- TiSSe (P-3m1): PBE+D3(BJ) V/N 19.8 Å^3/atom
- Cd2MgSeTe2 (P3m1): revPBE+D3(BJ) (remark: without LO-TO splitting) highest-frequency Γ mode without LO–TO splitting 310 cm^-1
- zinc-blende SiGe (F-43m), -0.8% biaxial strain in the (110) plane: GFN1-xTB (tight binding) (remark: without LO-TO splitting) highest-frequency Γ mode without LO–TO splitting 342 cm^-1; vs experimental value: Si0.5Ge0.5 (diamond-type random alloy, Fd-3m): highest zone-centre phonon 490 cm⁻¹ (film, 300 K, Raman scattering)
- C4Si3Sn (P-43m), +1% (111) biaxial strain, out-of-plane dimension fixed: GFN1-xTB (tight binding) effective mass of electrons 0.53 m_e
- CdH2O4Sn (Pm): DFT (PBE) calculated band gap E_g 1.16 eV
- 1T-tantalum diselenide (P-3m1), biaxial ε_∥ = -4.5%, (0001) plane: optB88-vdW lowest Γ-point phonon frequency excluding acoustic modes (imaginary reported as negative) 151.7 cm^-1
- NbSi3C2Ge2 (P3m1), at 6 GPa: rev-vdW-DF2 electronic density of states near the Fermi level (within about 0.2 eV) 0.454 states/eV per atom
- C5Hf4Ti (Immm): LAK calculated band gap E_g 0.00 eV
- barium selenite (P2_1/m), with the lattice vectors of SrSeO3: DFT (PBEsol) bulk elastic modulus 90 GPa
- zinc-blende GaAs (F-43m): DFT (PBE) bulk elastic modulus 61 GPa; vs experimental value: bulk modulus 75.5 GPa (300 K, adiabatic)
- zinc selenide: PET-MAD-S 1.6 (machine-learned potential) V/N 22.7 Å^3/atom; vs experimental value: volume 22.55 Å³/atom (diffraction)
- Mn8O17Rb2 (C2/m): DFT (r2SCAN) magnetization M 0.89 μB per atom
- C4PbSi3 (P3m1), +1.5% strain along the [11-20] axis, no transverse cell relaxation: GFN1-xTB (tight binding) strain energy per atom 2.916 meV/atom, axial stress under uniaxial loading (tensile positive) 4.877 GPa
- AlGaO6Sc2 (R3): DFT-LDA effective mass of electrons 0.72 m_e
- fcc lutetium: DFT (PBE) V/N 28.8 Å^3/atom; vs experimental value: Lu (P63/mmc): volume 29.69 Å³/atom (diffraction)
- Ga2SeTe (P-6m2), pressurized to 1 GPa: PBE+D3(BJ) lowest Γ-point phonon frequency excluding acoustic modes (imaginary reported as negative) 27.29 cm^-1
- CsI6RbSn (P4_2/mmc): MACE-MPA-0 (machine-learned potential) maximum zone-centre vibrational frequency of the computational cell 148.6 cm^-1
- ClPSc2 (Fmmm): DFT (r2SCAN) electronic density of states near the Fermi level (within about 0.2 eV) 0.691 states/eV per atom
- Fe2MnPd (P3m1): PET-OMat-S (machine-learned potential) (remark: not the ground state; without LO-TO splitting) highest-frequency Γ mode without LO–TO splitting 265 cm^-1
- C2GeSi3 (Imm2), biaxial ε_∥ = -3%, (001) plane: DFT-LDA electronic density of states near the Fermi level (within about 0.2 eV) 0.127 states/eV per atom
- NiRu (R-3m): rVV10 (remark: doubtful: it includes the strain energy of another functional's geometry) formation energy from the elements 0.20 eV per atom
- GeSn3V4 (P2/m): MS2 (remark: doubtful) magnetization M 0.17 μB per atom
- Ge2SSe, two-dimensional crystal, both in-plane lattice constants changed by +1%: WC (remark: doubtful) effective mass of electrons 0.20 m_e
- rhombohedral Ba2BiO6Ta, biaxial ε_∥ = -2%, (0001) plane: DFT (PBEsol) effective mass of electrons 0.47 m_e